Q: What does Stillinger-Weber (force field) give for wurtzite cadmium selenide (initial structure: wurtzite)?
A: The cell volume per atom is 27.7 Å3/atom.
In the lab, it shows a volume of 28.05 Å³/atom (diffraction).

Task: estimate the PBE+D3(BJ) result for Cd3SeTe2 (Imm2) (+3.6% shear strain between [010] and [100]).
Answer: electron effective mass 0.06 m_0

Q: What does PBE give for orthorhombic Sn8AuPt (No. 21) ((010)-plane biaxial strain: +1.2%)?
A: The cell volume per atom is 26.0 Å3/atom.

Task: estimate the PBEsol result for trigonal copper aluminum ditelluride (No. 156) ((0001)-plane biaxial strain: -3%, cell clamped out of plane).
Answer: avg. NN distance r_NN 2.501 Å, minimum first-shell distance around Al 2.527 Å and longest Al bond length in the first coordination shell 2.663 Å

Q: What does PBEsol give for Nb3Rh (Pm-3n)?
A: The formation energy from the elements is -0.28 eV atom⁻¹.

Task: estimate the PBE result for tetragonal In3Fe4C2 (No. 123).
Answer: largest atomic spin magnetic moment 2.210 μB

Task: estimate the LDA result for trigonal potassium aluminum molybdate (No. 164) ((0001)-plane biaxial strain: -2.4%) (remark: doubtful).
Answer: harmonic mean of the directional hole effective masses 2.393 m_0

Task: estimate the PBE result for rhombohedral V3IrO6 (No. 160).
Answer: density of states within about 0.2 eV of the Fermi energy 0.628 states/eV per atom

Task: estimate the PBE result for HfO2 (P42/nmc).
Answer: calculated E_g (direct) 4.790 eV
In the lab, HfO2 (monoclinic, P21/c) shows a smallest direct gap of 5.61 eV (powder, 300 K, diffuse reflectance).

Q: What does PBEsol give for trigonal ordered In0.5Al0.5N (No. 156) ((0001)-plane biaxial strain: +0.8%)?
A: The minimum optical phonon frequency ω_min at the Γ point (imaginary modes negative) is 145.1 cm⁻¹.

Q: What does LDA give for rhombohedral Cu2AgSb (No. 166) (under 4.5 GPa pressure)?
A: The density of states within about 0.2 eV of the Fermi energy is 0.322 states/eV per atom.

Q: What does SevenNet-0 (machine-learned potential) give for hexagonal tungsten trioxide (No. 191) ((10-10)-plane biaxial strain: -1%)?
A: The E_strained − E_unstrained is 4.410 meV per atom and the ⟨σ_∥⟩ (tension positive) is -4.591 GPa.

Q: What does PW91 give for monoclinic ordered W0.75Mo0.25 (No. 12) (ordered, space group R-3m)?
A: The cell volume per atom is 16.1 Å3/atom.

Q: What does PBE give for tetragonal VTiO4 (No. 119)?
A: The density of states within about 0.2 eV of the Fermi energy is 0.549 states/eV per atom, the largest atomic spin magnetic moment is 0.977 μB and the relative energy vs. the P2 polymorph is 1.36 meV per atom.

Q: What does GFN1-xTB (tight binding) give for B4P2AsSb (Pmm2)?
A: The electron effective mass is 0.48 m_0.

Q: What does PET-OMat-S (machine-learned potential) give for hexagonal ordered Ru2Ge0.5Sn0.5 (No. 174)?
A: The formation energy from the elements is 0.24 eV atom⁻¹.

Task: estimate the PBE result for orthorhombic VTaS5 (No. 31).
Answer: formation energy from the elements -0.61 eV atom⁻¹

Q: What does PBE give for hexagonal MoY2N2O2 (No. 187) (under 2.5 GPa pressure)?
A: The unit cell dimension a is 3.368 Å, the length of lattice vector c is 9.676 Å, the density is 5.830 g/cm³, the avg. NN distance r_NN is 2.166 Å and the average distance from the Y site to its 6 nearest neighbors is 2.376 Å.

Task: estimate the PBE0 result for orthorhombic Ga2B2N3As (No. 25).
Answer: calculated E_g 2.39 eV

Task: estimate the r2SCAN result for rhombohedral InScO3 (No. 167).
Answer: cell volume per atom 12.3 Å3/atom

Q: What does rev-vdW-DF2 give for SnPt2S6 (P-3m1)?
A: The minimum optical phonon frequency ω_min at the Γ point (imaginary modes negative) is 27.89 cm⁻¹.

Task: estimate the WC result for tetragonal PbZrBa2O6 (No. 123) (remark: without LO-TO splitting).
Answer: highest Γ-point phonon frequency 734 cm⁻¹

Q: What does MACE-MPA-0 (machine-learned potential) give for hcp Pt (P63/mmc) (+4.5% biaxial strain in the (0001) plane)?
A: The cell volume per atom is 16.5 Å3/atom.
In experiments on unstrained Pt (Fm-3m), the volume is 15.09 Å³/atom (diffraction).

Q: What does PBEsol give for trigonal ordered Al0.5Ga0.5Sb (No. 156) (remark: doubtful: the gap is so narrow that the bands may be crossed or inverted)?
A: The calculated E_g is 0.14 eV.